LuF3 [P63/mmc, hexagonal]; PBEsol; electron effective mass m*: 0.44 m0
CO2 [Pbcn, orthorhombic]; r2SCAN (remark: doubtful); hole conductivity effective mass (directional harmonic mean): 3.599 m0
Pt5SnSb [P4/mmm, tetragonal], at p = 6 GPa; r2SCAN; atomic volume: 17.1 Å³ per atom
SrCu2GeS4 [P3221], +1.5% uniaxial strain along [11-20]; HSE06; atomic volume: 21.1 Å³ per atom; vs measured: unstrained SrCu2GeS4 (P32): volume 20.81 Å³/atom (diffraction)
LiBa2O6I [Fm-3m, cubic]; LDA; incompressibility: 104 GPa
BaAgPTe4 [I-4, tetragonal]; HSE06; theoretical minimum direct band gap: 1.565 eV; median optical transition energy E_med: 4.666 eV
Pb2ZrTiO6 [Pmm2], -0.75% biaxial strain in the (001) plane; PBE0; theoretical VBM–CBM gap: 4.13 eV
Cu6Sn [R-3m], +0.75% biaxial strain in the (10-10) plane; AM05; theoretical VBM–CBM gap: 0.00 eV
MnPtSi2 [P21], spins ferromagnetic; r2SCAN; magnetic moment per atom: 0.51 μB/atom
CsNa2Bi [Pmmn, orthorhombic]; PET-MAD-S 1.6 (machine-learned potential); softest optical mode frequency at q = 0 (negative if unstable): 40.85 cm⁻¹
Ni2Cu2In5Bi [P3m1, trigonal]; SevenNet-l3i5 (machine-learned potential); atomic volume: 19.9 Å³ per atom
HfGeO4 [P21/c]; MACE-MPA-0 (machine-learned potential); atomic volume: 11.1 Å³ per atom; vs measured: HfGeO4 (I41/a): volume 10.34 Å³/atom (diffraction)